DFT results

[PBEsol] HfRuIrAl (F-43m), +1% [111] uniaxial strain: calculated band gap Eg = 0.00 eV
[HSE06] CaInSe2 (P4/mmm): calculated band gap Eg = 0.00 eV
[WC] NbIrSn (F-43m), -1.6% biaxial strain in the (001) plane: calculated band gap Eg = 0.55 eV
[DD-r²SCANH] AgIO3 (R3m): calculated band gap Eg = 4.42 eV; vs measured: AgIO3 (Pca21): band gap = 3.4 eV (approximate value)
[HSEsol] NiSnF6 (R-3), under 2.5 GPa: calculated band gap Eg = 5.23 eV
[HSE06] CaNbO3 (Imma): calculated band gap Eg = 0.00 eV
[HSE06] lanthanum orthoantimonate (C2/c): calculated band gap Eg = 4.45 eV
[HSE06] Ga2Al2B3P7 (Imm2): calculated band gap Eg = 1.27 eV
[optB86b-vdW] HfZrSe2Te2 (Cm), under biaxial strain of +1.5% in the (100) plane: calculated band gap Eg = 0.00 eV
[HSE06] KTlI2 (R3m): calculated band gap Eg = 3.61 eV
[HSE06] FeGe2 (I4/mcm), at 3 GPa: calculated band gap Eg = 0.00 eV; vs measured: FeGe2 (I4/mcm) at ambient pressure: band gap = 0 eV (metallic, no gap)
[optB88-vdW] Cd2Ag3 (Immm), -4.5% uniaxial strain along [001]: calculated band gap Eg = 0.00 eV
[optB86b-vdW] BeHg4STe4 (Imm2): calculated band gap Eg = 0.00 eV
[DD-RSH-CAM] GaAl4PAs4 (Imm2), at 1.5 GPa: calculated band gap Eg = 2.28 eV
[TASK] GaAlSb2 (P3m1), +1% uniaxial strain along [0001]: calculated band gap Eg = 0.89 eV
[r2SCAN] Rb2InBiI6 (R-3): calculated band gap Eg = 1.21 eV
[revM06] magnesium cyanamide (P63/mmc): calculated band gap Eg = 6.86 eV
[r2SCAN] CuHg2AlTe4 (I-4): calculated band gap Eg = 0.44 eV
[PBEsol] CaTlSbBr5Cl (P1): calculated band gap Eg = 2.56 eV
[LDA] Na3HF2 (Immm): calculated band gap Eg = 4.34 eV
[HSE06] AgPt5 (C2/m): calculated band gap Eg = 0.00 eV
[PBEsol0] SnSi3O8 (Cmmm): calculated band gap Eg = 6.22 eV
[HSE06] AuIn3As2Te2 (P-4m2): calculated band gap Eg = 0.00 eV
[HSE06] In5GaAs4Sb2 (C222): calculated band gap Eg = 0.24 eV